formula  symmetry  system  measured  method  remark  result
InCu7O4  P2/m, No. 10  +2% uniaxial strain parallel to [001]  -  PBEsol  doubtful  lattice constant c 6.967 Å
TaWO4  P-421m  -3% uniaxial strain along [100]  -  r2SCAN  -  lattice constant c 5.720 Å; density 10.37 g/cm³; mean distance to the nearest neighbour 1.990 Å; shortest distance from O to its first shell of neighbours 1.936 Å; longest distance from O to its first shell of neighbours 2.103 Å; mean transverse strain 1.160 %
In2GaSb3  P3m1, No. 156  +3% (10-10) biaxial strain  -  PBEsol  -  lattice constant c 11.41 Å; density 5.430 g/cm³; mean distance to the nearest neighbour 2.761 Å; shortest distance from Sb to its first shell of neighbours 2.703 Å; longest distance from Sb to its first shell of neighbours 2.880 Å; strain normal to the (10-10) plane -2.142 %
10H-ZnS  P63mc  +3% biaxial strain in the (10-10) plane  unstrained ZnS (10-layer polytype, P63mc): a = 3.824, c = 31.2 Å (diffraction); unstrained ZnS (phase not stated): density = 4.079 g/cm³ (300 K)  PBE  -  lattice constant c 32.39 Å; density 3.865 g/cm³; mean distance to the nearest neighbour 2.367 Å; shortest distance from S to its first shell of neighbours 2.366 Å; longest distance from S to its first shell of neighbours 2.409 Å; strain normal to the (10-10) plane -2.183 %
HgAgBrI  P3m1, No. 156  -  -  PBE+D3(BJ)  doubtful  lattice constant c 23.53 Å; longest distance from Hg to its first shell of neighbours 3.376 Å
WNb2Mo3Co7  R3m, No. 160  +0.75% (11-20) biaxial strain  -  PBEsol  -  lattice constant c 25.55 Å; density 10.75 g/cm³; mean distance to the nearest neighbour 2.474 Å; shortest distance from Co to its first shell of neighbours 2.341 Å; longest distance from Co to its first shell of neighbours 2.855 Å; strain normal to the (11-20) plane -0.535 %
Hf3ZrO8  P-4m2, No. 115  -1% (100) biaxial strain  -  PBE  -  lattice constant c 10.40 Å; density 9.284 g/cm³; mean distance to the nearest neighbour 2.074 Å; shortest distance from O to its first shell of neighbours 2.067 Å; longest distance from O to its first shell of neighbours 2.090 Å; strain normal to the (100) plane 0.803 %
alpha-WSi2  -  -1.5% (100) biaxial strain  unstrained WSi2 (I4/mmm): density = 9.86 g/cm³; unstrained WSi2 (tetragonal, I4/mmm): c = 7.868 Å  PBE  -  lattice constant c 7.759 Å; density 9.909 g/cm³; mean distance to the nearest neighbour 2.580 Å; shortest distance from W to its first shell of neighbours 2.593 Å; longest distance from W to its first shell of neighbours 2.616 Å; strain normal to the (100) plane 0.802 %
HfWN2  P-6m2, No. 187  pressurized to 7.5 GPa  -  PBEsol  doubtful  lattice constant c 5.614 Å; mean distance from the Hf site to its 6 nearest neighbours 2.270 Å
TaMoC2  R-3m, No. 166  +3.6% (10-10) biaxial strain  -  PBEsol  -  lattice constant c 15.69 Å; density 11.32 g/cm³; mean distance to the nearest neighbour 2.198 Å; shortest distance from Ta to its first shell of neighbours 2.198 Å; longest distance from Ta to its first shell of neighbours 2.244 Å; strain normal to the (10-10) plane -2.533 %
Ga3AlAs4  I-42m  +1% uniaxial strain along [100]  -  PBEsol  -  lattice constant c 11.34 Å; density 4.815 g/cm³; mean distance to the nearest neighbour 2.464 Å; shortest distance from As to its first shell of neighbours 2.462 Å; longest distance from As to its first shell of neighbours 2.469 Å; mean transverse strain -0.319 %
33R-SiC  -  -3% uniaxial strain parallel to [11-20]  unstrained SiC (33R, R3m): a = 3.073, c = 82.94 Å (hexagonal axes); unstrained SiC (moissanite (hexagonal), P63mc): density = 3.2 g/cm³  r2SCAN  -  lattice constant c 83.23 Å; density 3.298 g/cm³; mean distance to the nearest neighbour 1.861 Å; shortest distance from C to its first shell of neighbours 1.860 Å; longest distance from C to its first shell of neighbours 1.890 Å; mean transverse strain 0.396 %
WN  P63mc, No. 186  +2.4% (10-10) biaxial strain  unstrained WN (hexagonal, P-6m2): density = 15940 kg/m³  PBEsol  -  lattice constant c 6.570 Å; density 13.87 g/cm³; mean distance to the nearest neighbour 2.035 Å; shortest distance from N to its first shell of neighbours 2.035 Å; longest distance from N to its first shell of neighbours 2.088 Å; strain normal to the (10-10) plane -2.576 %
TaNbC2  P-6m2, No. 187  +1.2% (10-10) biaxial strain  -  PBE  -  lattice constant c 10.85 Å; density 10.60 g/cm³; mean distance to the nearest neighbour 2.229 Å; shortest distance from Ta to its first shell of neighbours 2.193 Å; longest distance from Ta to its first shell of neighbours 2.336 Å; strain normal to the (10-10) plane -0.717 %
trirutile CoTa2O6  -  +0.75% uniaxial strain parallel to [100]  unstrained CoTa2O6 (P42/mnm): a = 4.736, c = 9.171 Å (powder, neutron diffraction)  PBEsol  -  lattice constant c 8.990 Å; density 8.424 g/cm³; mean distance to the nearest neighbour 1.990 Å; shortest distance from O to its first shell of neighbours 1.972 Å; longest distance from O to its first shell of neighbours 2.078 Å; mean transverse strain -0.288 %
Ba8Sb4OH2  I4/mmm, No. 139  -  a = 5.153, c = 37.917 Å (X-ray diffraction)  PBEsol  -  lattice constant c 37.40 Å; density 5.404 g/cm³; mean distance to the nearest neighbour 2.901 Å
In2AlN3  P3m1  +1% biaxial strain in the (10-10) plane  -  PBEsol  -  lattice constant c 16.75 Å; density 5.930 g/cm³; mean distance to the nearest neighbour 2.033 Å; shortest distance from N to its first shell of neighbours 1.882 Å; longest distance from N to its first shell of neighbours 2.204 Å; strain normal to the (10-10) plane -0.861 %
MoSiC2  R3m, No. 160  -1.2% (10-10) biaxial strain  -  PBE  -  lattice constant c 16.57 Å; density 5.319 g/cm³; mean distance to the nearest neighbour 1.924 Å; shortest distance from C to its first shell of neighbours 1.871 Å; longest distance from C to its first shell of neighbours 2.019 Å; strain normal to the (10-10) plane 0.914 %
alpha-Tl  -  +1% (0001) biaxial strain  unstrained Tl (hex, P63/mmc): density = 11.85 g/cm³; unstrained Tl (α, hcp, P63/mmc): a = 3.456, c = 5.524 Å  PBE  doubtful: the k-mesh, or the interpolation on it, may be too coarse  lattice constant c 5.525 Å; density 10.63 g/cm³; mean distance to the nearest neighbour 3.476 Å; shortest distance from Tl to its first shell of neighbours 3.476 Å; strain normal to the (0001) plane -0.584 %
Hf3Si3N8  R3  +1% uniaxial strain along [1-100]  -  PBEsol  -  lattice constant c 6.659 Å; density 7.535 g/cm³; mean distance to the nearest neighbour 1.803 Å; shortest distance from Hf to its first shell of neighbours 1.961 Å; longest distance from Hf to its first shell of neighbours 2.199 Å; mean transverse strain -0.270 %
CoNiSi4  R-3m  -0.5% uniaxial strain along [1-100]  -  PBEsol  -  lattice constant c 37.08 Å; density 5.036 g/cm³; mean distance to the nearest neighbour 2.278 Å; shortest distance from Ni to its first shell of neighbours 2.295 Å; longest distance from Ni to its first shell of neighbours 2.391 Å; mean transverse strain 0.152 %
BaYCuCoO5  P4mm  +3% uniaxial strain along [100]  -  PBEsol  -  lattice constant c 7.383 Å; density 6.539 g/cm³; mean distance to the nearest neighbour 2.042 Å; shortest distance from Cu to its first shell of neighbours 1.899 Å; longest distance from Cu to its first shell of neighbours 1.976 Å; mean transverse strain -0.951 %
Li2NbBiO6  R-3  -3% biaxial strain in the (11-20) plane  -  PBEsol  -  lattice constant c 13.87 Å; density 6.354 g/cm³; mean distance to the nearest neighbour 1.924 Å; shortest distance from O to its first shell of neighbours 1.896 Å; longest distance from O to its first shell of neighbours 2.098 Å; strain normal to the (11-20) plane 2.092 %
AuO2F6  P-1  at 8 GPa  AuO2F6 (P-1): a = 4.935, b = 4.98, c = 5.013 Å (single crystal, 151 K, single-crystal X-ray diffraction, on the paper's own axes)  r2SCAN+D3(BJ)  doubtful  lattice constant c 4.746 Å